DFT results

## MnP-type NiGe
MACE-MPA-0 (machine-learned potential) results
atomic volume: 14 Å³ per atom
experiment: volume 13.40 Å³/atom (diffraction)

## HfZrFe4 (space group F-43m), Ru substituting for Fe, 1 in 16
r²SCAN results
density of states within about 0.4 eV of the Fermi energy: 0.556 states/eV per atom
spin polarization around the Fermi energy: -2.04 %
total spin moment per cell: 27.92 μB
max. atomic spin moment ms: 2.465 μB

## TiMnRhCo (110) surface (space group F-43m), t_film = 4.2 Å
GGA-PBEsol results
density of states within about 0.2 eV of the Fermi energy: 0.901 states/eV per atom
spin polarization around the Fermi energy: -0.21 %
max. atomic spin moment ms: 3.374 μB

## cubic CuRh2O4, N at the O position, 1 of 16 replaced
r²SCAN results
total spin moment per cell: 2.929 μB

## SrRuSn3 (space group I4mm)
HSE results
density of states within about 0.2 eV of the Fermi energy: 0.608 states/eV per atom

## PbSb2O6-type MnSb2O6 (11-20) surface, t_film = 5.2 Å
GGA-PBEsol results
max. atomic spin moment ms: 1.018 μB

## Nb6Mn5Ru (space group Immm), (001) surface, 19.4 Å film
GGA-PBEsol results
density of states within about 0.2 eV of the Fermi energy: 0.579 states/eV per atom

## In5Ga3P8 (space group Cm), neutral O interstitial, supercell size: 32 atoms, reference: pure elements
vdW-DF-cx results
remark: doubtful: it includes the strain energy of another functional's geometry
ΔEf: -1.8 eV

## MgY3O (space group R-3m), Ca at the Mg position, 1 of 7 replaced
r²SCAN results
lattice constant a: 6.878 Å
c-axis lattice parameter: 8.418 Å
⟨d⟩ from the doped site to its 12 NNs: 3.490 Å
relative change in volume per atom: 1.712 %

## Zr4CoPd (space group P4/mcc), (101) surface, 6.2 Å film
r2SCAN+rVV10 results
density of states within about 0.2 eV of the Fermi energy: 1.039 states/eV per atom

## Ba2Au3Zn4Sn (space group C222), Cu substituting for Zn (site 2 of 3), 1 in 12
r²SCAN results
lattice constant a: 6.518 Å
lattice parameter b: 6.545 Å
c-axis lattice parameter: 10.83 Å
⟨d⟩ from the doped site to its 4 NNs: 2.646 Å
relative change in volume per atom: -0.562 %

## W2Cr (space group Cmcm)
LDA results
remark: doubtful: it includes the strain energy of another functional's geometry
ΔHf: 0.1 eV/atom

## scheelite-type BaWO4 (space group I4_1/a), Lu at the Ba position, 1 of 4 replaced
HSE results
theoretical maximum bandgap in the neighbourhood of the Fermi energy: 4.147 eV
theoretical E_LUMO − E_HOMO: 0.187 eV
max. atomic spin moment ms: 0.609 μB

## La2H4BrCl (space group P2/m)
HSE06+D3 results
theoretical energy band gap: 3.2 eV

## UFe8Al4 (space group C2/m), neutral U-on-Fe antisite (site 2 of 2), 26-atom cell, from the pure elements
PET-OMat-S (machine-learned potential) results
ΔEf: -0.9 eV

## Ir2CoZn, (110) surface slab, approximately 8 Å thick
HSE results
theoretical energy band gap: 0.0 eV